formula & symmetry & case & method & remark & result & expt. \\
\hline
C$_5$H$_4$N$_2$O$_3$S$_2$ & P$\bar{1}$ & at 0.5 GPa & r2SCAN+D3(BJ) & doubtful: the cell may not be fully relaxed & lattice parameter a 5.734 Å; cell parameter along the b axis 7.304 Å; length of lattice vector c 8.830 Å & C5H4N2O3S2 (P-1): a = 5.833, b = 7.459, c = 9.197 Å (293 K, X-ray diffraction, on the paper's own axes) \\
ordered Rb$_{0.5}$Na$_{2.5}$As & Immm & -0.5% (010) biaxial strain & HSE & - & lattice parameter a 4.964 Å; cell parameter along the b axis 8.961 Å; length of lattice vector c 11.42 Å; crystal density 2.289 g/cc; average nearest-neighbour interatomic distance 3.020 Å; d$_{min}$(Rb–first shell) 3.798 Å & - \\
WTlCl6 & F-43m & - & r²SCAN & - & lattice parameter a 9.798 Å; crystal density 4.243 g/cc; average nearest-neighbour interatomic distance 2.470 Å & - \\
CdZn2SeTe2 & P3m1 & +0.75% uniaxial strain along [11-20] & HSE & - & lattice parameter a 4.330 Å; length of lattice vector c 10.70 Å; crystal density 5.490 g/cc; average nearest-neighbour interatomic distance 2.629 Å; d$_{min}$(Se–first shell) 2.589 Å; maximum distance from Se to its first-shell neighbors 2.649 Å & - \\
bromoform (CHBr$_3$) & P6$_3$ & at 4 GPa & HSE06+D3 & - & lattice parameter a 5.966 Å; length of lattice vector c 6.398 Å; crystal density 4.256 g/cc; average nearest-neighbour interatomic distance 1.577 Å; d$_{min}$(C–first shell) 1.082 Å; maximum distance from C to its first-shell neighbors 1.082 Å & - \\
Sn2GePb & I-42d & +1.5% uniaxial strain along [001] & r²SCAN & - & lattice parameter a 6.424 Å; length of lattice vector c 12.98 Å; crystal density 6.415 g/cc; average nearest-neighbour interatomic distance 2.738 Å; d$_{min}$(Pb–first shell) 2.912 Å; maximum distance from Pb to its first-shell neighbors 2.912 Å & - \\
V$_2$CrMo & P4/mmm & - & r²SCAN & - & lattice parameter a 4.213 Å; length of lattice vector c 2.992 Å; crystal density 7.812 g/cc; average nearest-neighbour interatomic distance 2.584 Å & - \\
ilmenite NiTiO3 & R-3 & -1% uniaxial strain along [0001] & HSE & - & lattice parameter a 5.037 Å; length of lattice vector c 13.66 Å; crystal density 5.130 g/cc; average nearest-neighbour interatomic distance 1.898 Å; d$_{min}$(Ti–first shell) 1.861 Å; maximum distance from Ti to its first-shell neighbors 2.085 Å & unstrained NiTiO3 (hexagonal, R-3): density = 5 g/cm³ (298 K); unstrained NiTiO3 (ilmenite, R-3): a = 5.031, c = 13.788 Å (298 K) \\
ordered Ba$_{0.5}$Sr$_{0.5}$MgIn$_3$ & C222 & - & r²SCAN & - & lattice parameter a 6.738 Å; cell parameter along the b axis 12.65 Å; length of lattice vector c 6.740 Å; crystal density 5.562 g/cc; average nearest-neighbour interatomic distance 3.049 Å; d$_{min}$(Ba–first shell) 3.656 Å & - \\
Pb$_2$CGe & R3m & -1.5% strain applied along the [0001] axis & r²SCAN & - & lattice parameter a 4.108 Å; length of lattice vector c 20.54 Å; crystal density 8.280 g/cc; average nearest-neighbour interatomic distance 2.419 Å; d$_{min}$(Ge–first shell) 2.651 Å; maximum distance from Ge to its first-shell neighbors 2.741 Å & - \\
UV$_2$ & P6/mmm & - & GGA-PBEsol & - & lattice parameter a 4.681 Å; length of lattice vector c 2.489 Å; crystal density 11.95 g/cc; average nearest-neighbour interatomic distance 2.489 Å & - \\
Cu3AgZn2Si2Te8 & C2 & - & r²SCAN & - & lattice parameter a 8.517 Å; cell parameter along the b axis 12.06 Å; length of lattice vector c 8.530 Å; crystal density 5.707 g/cc; average nearest-neighbour interatomic distance 2.577 Å; ∠(a, c) of the conventional cell 90.02 deg & - \\
LiH$_4$PCO$_3$ & P2$_1$/c & - & r2SCAN+D3(BJ) & - & lattice parameter a 9.169 Å; cell parameter along the b axis 4.561 Å; length of lattice vector c 9.273 Å; crystal density 1.758 g/cc; average nearest-neighbour interatomic distance 1.279 Å; ∠(a, c) of the conventional cell 96.60 deg & a = 9.267, b = 4.604, c = 9.384 Å (single crystal, 85 K, single-crystal X-ray diffraction, on the paper's own axes) \\
ZrTeS2 & Pm & +3% biaxial strain in the (001) plane & r2SCAN+D3(BJ) & - & lattice parameter a 5.649 Å; cell parameter along the b axis 3.871 Å; length of lattice vector c 9.182 Å; crystal density 4.708 g/cc; average nearest-neighbour interatomic distance 2.480 Å; d$_{min}$(S–first shell) 2.058 Å & - \\
TiTaMo$_5$ & Fmm2 & - & r²SCAN & - & lattice parameter a 3.172 Å; cell parameter along the b axis 4.538 Å; length of lattice vector c 31.09 Å; crystal density 10.52 g/cc; average nearest-neighbour interatomic distance 2.711 Å & - \\
Cu$_6$Al & R$\bar{3}$ & - & r²SCAN & - & lattice parameter a 10.70 Å; length of lattice vector c 2.527 Å; crystal density 8.123 g/cc; average nearest-neighbour interatomic distance 2.467 Å & - \\
Nb$_{10}$Si$_6$C & P$\bar{3}$1m & - & r²SCAN & - & lattice parameter a 7.563 Å; length of lattice vector c 5.246 Å; crystal density 7.090 g/cc; average nearest-neighbour interatomic distance 2.465 Å & - \\
Pb$_3$SnSe$_2$Te$_2$ & P4/mmm & +0.75% strain applied along the [110] axis & r²SCAN & - & lattice parameter a 4.479 Å; length of lattice vector c 12.71 Å; crystal density 7.516 g/cc; average nearest-neighbour interatomic distance 3.141 Å; d$_{min}$(Te–first shell) 3.154 Å; maximum distance from Te to its first-shell neighbors 3.187 Å & - \\
Pb$_4$Sn$_3$S$_7$ & Imm2 & -3% strain applied along the [100] axis & r²SCAN & - & lattice parameter a 4.050 Å; cell parameter along the b axis 5.915 Å; length of lattice vector c 29.77 Å; crystal density 6.562 g/cc; average nearest-neighbour interatomic distance 2.908 Å; d$_{min}$(Pb–first shell) 2.935 Å & - \\
C2Cl4N3P & Cmcm & +1% biaxial strain in the (001) plane & HSE06+D3 & - & lattice parameter a 7.357 Å; cell parameter along the b axis 13.00 Å; length of lattice vector c 8.751 Å; crystal density 1.895 g/cc; average nearest-neighbour interatomic distance 1.553 Å; d$_{min}$(P–first shell) 1.607 Å & - \\
SnHg3Se4 & I-42m & - & HSE & - & lattice parameter a 6.332 Å; length of lattice vector c 12.62 Å; crystal density 6.801 g/cc; average nearest-neighbour interatomic distance 2.715 Å; d$_{min}$(Sn–first shell) 2.880 Å; maximum distance from Sn to its first-shell neighbors 2.880 Å & - \\
PbO$_2$ & Pnma & -1.5% (010) biaxial strain & r²SCAN & - & lattice parameter a 7.979 Å; cell parameter along the b axis 3.565 Å; length of lattice vector c 5.558 Å; crystal density 10.05 g/cc; average nearest-neighbour interatomic distance 2.207 Å; d$_{min}$(Pb–first shell) 2.206 Å & unstrained PbO2 (plattnerite, P42/mnm): density = 9.64 g/cm³ \\
NaRhS2 & P-3m1 & - & r²SCAN & - & lattice parameter a 3.600 Å; length of lattice vector c 6.336 Å; crystal density 4.436 g/cc; average nearest-neighbour interatomic distance 2.516 Å & - \\
TiV2NiSi2 & R-3m & - & r²SCAN & - & lattice parameter a 3.725 Å; length of lattice vector c 23.25 Å; crystal density 4.718 g/cc; average nearest-neighbour interatomic distance 2.411 Å; d$_{min}$(Ti–first shell) 2.633 Å; maximum distance from Ti to its first-shell neighbors 2.853 Å & - \\